Within PBEsol, monoclinic Hf1 O8 W3 (space group P2/m, no. 10) is found to have a DOS within ~0.4 eV of EF of 0.368 states/eV per atom. Within PBE, trigonal Mo1 S2 Se2 Ta1 (space group P3m1, no. 156) is found to have a DOS within ~0.4 eV of EF of 0.339 states/eV per atom. Within PBEsol, Sn7Si5 (space group P3m1) (-3% biaxial strain in the (0001) plane) is found to have a DOS within ~0.4 eV of EF of 0.179 states/eV per atom and a mean biaxial stress (tension positive) of -3.212 GPa. Within LDA, tetragonal Co1 Rh1 (space group P4/mmm, no. 123) (remark: doubtful: a missing or small moment may come from starting with too little spin, or none) is found to have a DOS within ~0.4 eV of EF of 1.753 states/eV per atom. Within PBEsol+D3, Sb8Se3S (space group P3m1) (remark: doubtful) is found to have a DOS within ~0.4 eV of EF of 0.449 states/eV per atom. Sr2HfFeO6 (space group Fm-3m) (spins ferromagnetic) was studied in r²SCAN (remark: doubtful), where its DOS within ~0.4 eV of EF equals 0.296 states/eV per atom and its spin polarization near EF equals -99.42 %. tetragonal La1 Li1 O4 V1 (space group P4/nmm, no. 129) (without spin polarization) was studied in PBEsol+U (remark: doubtful), where its DOS within ~0.4 eV of EF equals 0.228 states/eV per atom. Within PBE, tetragonal As1 Fe1 Mn1 (space group P4/nmm, no. 129) (+0.5% (001) biaxial strain) is found to have a DOS within ~0.4 eV of EF of 0.746 states/eV per atom and a maximum local spin moment of 3.104 Bohr magnetons. As measured, unstrained As1 Fe1 Mn1 (P4/nmm) has an ordered moment of 3.6 μB (for Mn, neutron diffraction). trigonal Ag1 Cu6 In5 (space group P3m1, no. 156) was studied in r²SCAN, where its DOS within ~0.4 eV of EF equals 0.335 states/eV per atom. rhombohedral C4 Ge3 Si7 (space group R3m, no. 160) (external pressure of 1.5 GPa) was studied in LDA, where its DOS within ~0.4 eV of EF equals 0.231 states/eV per atom. Within PBE, Ge2Si5C5 (space group Cm) (at 16 GPa) (remark: doubtful: the cell isn't fully relaxed) is found to have a DOS within ~0.4 eV of EF of 0.276 states/eV per atom. monoclinic Mo2 Se3 Te5 W2 (space group Pm, no. 6) was studied in r2SCAN+D3(BJ), where its DOS within ~0.4 eV of EF equals 0.247 states/eV per atom. Within r²SCAN, orthorhombic N6 Ta3 V1 W2 (space group Pmm2, no. 25) is found to have a DOS within ~0.4 eV of EF of 0.338 states/eV per atom. Within AM05, BaMn2As2 (space group I4/mmm) (spins ferromagnetic) is found to have a DOS within ~0.4 eV of EF of 0.764 states/eV per atom, a spin polarization near EF of -19.39 % and a maximum local spin moment of 2.070 Bohr magnetons. Experiment gives BaMn2As2 (tetragonal ThCr2Si2-type, I4/mmm) an ordered moment of 3.88 μB (for Mn, 10 K, neutron powder diffraction). Within PBEsol, hexagonal Ga1 In2 Sn1 Ti12 (space group P-6m2, no. 187) is found to have a DOS within ~0.4 eV of EF of 1.144 states/eV per atom. Within PBE, orthorhombic B8 Mo1 Ta1 Zr2 (space group Pmmm, no. 47) is found to have a DOS within ~0.4 eV of EF of 0.282 states/eV per atom. Within PBEsol, monoclinic Hf1 Nb1 O4 (space group P2_1/c, no. 14) (remark: doubtful) is found to have a DOS within ~0.4 eV of EF of 0.523 states/eV per atom. Sr3Zr2NbO9 (space group P-3m1) (+2.25% uniaxial strain along [11-20], other dimensions held) was studied in PBEsol (remark: doubtful), where its DOS within ~0.4 eV of EF equals 0.198 states/eV per atom. Fe2TeO6 (space group P42/mnm) (spins ferromagnetic) was studied in PBE, where its DOS within ~0.4 eV of EF equals 0.422 states/eV per atom, its spin polarization near EF equals -46.93 % and its maximum local spin moment equals 1.091 Bohr magnetons. Experimentally, Fe2TeO6 (P42/mnm) has an ordered moment of 4.19 μB (for Fe, 4.2 K). hexagonal La1 Lu1 Ru6 Si4 (space group P6/mmm, no. 191) (external pressure of 3 GPa) was studied in PBEsol, where its DOS within ~0.4 eV of EF equals 0.794 states/eV per atom. Within PBE+D3(BJ), orthorhombic Re1 S8 W3 (space group Pmm2, no. 25) (uniaxial strain ε = +2.4% along [001]) is found to have a DOS within ~0.4 eV of EF of 0.216 states/eV per atom, an E_strain of 5.779 meV per atom and a σ (uniaxial, tension positive) of 4.437 GPa. Within PBE+D3(BJ), orthorhombic Mo2 Nb1 Se8 W1 (space group Pmm2, no. 25) (+1.6% (010) biaxial strain) (remark: doubtful) is found to have a DOS within ~0.4 eV of EF of 0.256 states/eV per atom. Within optB88-vdW, orthorhombic Co2 Ge6 Ir1 Mn3 (space group Cmmm, no. 65) is found to have a DOS within ~0.4 eV of EF of 0.626 states/eV per atom, a spin polarization near EF of 3.59 % and a maximum local spin moment of 1.904 Bohr magnetons. Within PW91, rhombohedral Al1 Co8 Ta3 (space group R3m, no. 160) (external pressure of 10 GPa) is found to have a DOS within ~0.4 eV of EF of 1.296 states/eV per atom.